First-principles data

At the r2SCAN level, HfTiZr2O8 (I-42m) (-0.75% uniaxial deformation along [001]) shows a V/N of 11 A^3/atom.
At the PBEsol level, Ta3NiSi4 (Pm) shows a V/N of 14 A^3/atom.
According to PBEsol, rock-salt LuS (Fm-3m) has a V/N of 19 A^3/atom. Experiment gives it a volume of 19.12 Å³/atom (diffraction).
At the PET-OMat-S (machine-learned potential) level, Ga2AlPAs2 (Cm) shows a V/N of 23 A^3/atom.
According to PET-OMat-S (machine-learned potential), V4Co4N (Imm2) (-2% uniaxial deformation along [010]) has a V/N of 11 A^3/atom.
At the EAM (force field) level, dhcp Al (initial space group P63/mmc) shows a V/N of 17 A^3/atom. In the lab, Al (Fm-3m) shows a volume of 16.60 Å³/atom (diffraction).
According to PBE, LiSbS3 (R3c) has a V/N of 21 A^3/atom.
According to PBE, Li2MnV3O8 (R3m) (under 2 GPa pressure) has a V/N of 10 A^3/atom.
At the PET-OMAD-S+D3(BJ) (machine-learned potential) level, TeSe5 (C2) (remark: doubtful: it relaxed to a cell whose proportions differ from the given one's by over 8%) shows a V/N of 24 A^3/atom.
According to MACE-MPA-0 (machine-learned potential), Bi2RuFeO6 (R3) has a V/N of 13 A^3/atom.
According to PBE, NbWMo2 (Pm) (-3% biaxial strain parallel to (001)) has a V/N of 16 A^3/atom.
According to PBE, NiPtGeSi (Pm) has a V/N of 15 A^3/atom.
According to PBE, Al3PAsSb (P3m1) (under 2 GPa pressure) has a V/N of 24 A^3/atom.
According to SevenNet-0 (machine-learned potential), Ba2ZrTiO6 (P4/mmm) has a V/N of 14 A^3/atom.
According to PBE, Al4Sb3Bi (P-4m2) has a V/N of 31 A^3/atom.
According to SevenNet-0 (machine-learned potential), V2O3 (Pnma) has a V/N of 10 A^3/atom. As measured, V2O3 (R-3c) has a volume of 9.88 Å³/atom (diffraction).